Within DFT (PBEsol), substitutional arsenic on the silicon site (AsSi) (next to 4 Si) in SnSi2 in F222, orthorhombic (+1.6% biaxial strain in the (110) plane, 1/20 doping) is found to have a lattice parameter along the a axis of 5.737 Å, a unit-cell edge length b of 5.892 Å, a c-axis length of 17.71 Å, a mean dopant–neighbour distance over the 4 closest atoms of 2.511 Å and a relative variation of the volume per atom of 0.420 %.
The (100) facet of BeAgGaS3 in P-1, triclinic (4.9 Å thick) was studied in DFT-LDA, where its electron work function equals 5.4 eV.
A neutral aluminum monovacancy (VAl) (next to 3 Ag and 9 Al) in AgAl3 in C2/m, monoclinic (36-atom simulation cell) was studied in PBE+D3(BJ), where its D(E) averaged from about 0.4 eV below to about 0.4 eV above EF equals 0.378 states/eV per atom.
Within DFT (PBE), a neutral rhodium-on-sodium antisite (RhNa) in Na2LiRh3O6 in C2/m, monoclinic (36-atom simulation cell) is found to have a M_tot per cell of 2 μB and a maximum spin magnetic moment on a single atom of 1.254 μB.
Within DFT (PBEsol), substitutional magnesium on the indium site (MgIn) (site 1 of 2) in InGaAlSb3 in P1, triclinic (site fraction 1/4) is found to have a calculated energy gap between occupied and unoccupied states of 0.000 eV.
Within DFT (r2SCAN), Ga4P3N in P-43m, cubic is found to have a cell volume per atom of 18 Å^3/atom.
The (11-20) facet of Mn2IrCoGe2 in P-6m2, hexagonal (8.3 Å thick) was studied in DFT (PBEsol), where its mean nearest-neighbour (NN) spacing equals 2.432 Å, its slab thickness d between the centres of the outermost atoms equals 6.727 Å and its minimum distance between any two atoms equals 2.328 Å.
Within hybrid DFT (HSE06), the (10-10) facet of h-BN-type MgO (12.2 Å thick) is found to have a conduction band minimum below the vacuum level of 1.9 eV. Experimentally, MgO (Fm-3m) has an electron affinity of 1.2 eV.
Within DFT (PBEsol), a neutral Ga vacancy in Cu2GaAlO4 in P-3m1 (32-atom cell) is found to have a M_tot per cell of 3 μB and a maximum spin magnetic moment on a single atom of 0.237 μB.
Within DFT (PBEsol), the (010) facet of In2SnSiO7 in Cm, monoclinic (4.4 Å thick) is found to have a conduction band minimum below the vacuum level of 4.6 eV.
The (11-20) surface of TaCu in R-3m (9.7 Å film) was studied in DFT (PBE) (remark: doubtful: it includes the strain energy of another functional's geometry), where its surface energy per unit area equals 1.9 J/m2.
Within rVV10, an atomically thin sheet of orthorhombic SnSe in Pnma, orthorhombic (1-layer slab) is found to have a VBM depth below vacuum of 4.5 eV. In experiments on SnSe (orthorhombic (GeS-type, Pnma)), the ionisation energy is 4.92 eV ((100) face, XPS secondary cut-off).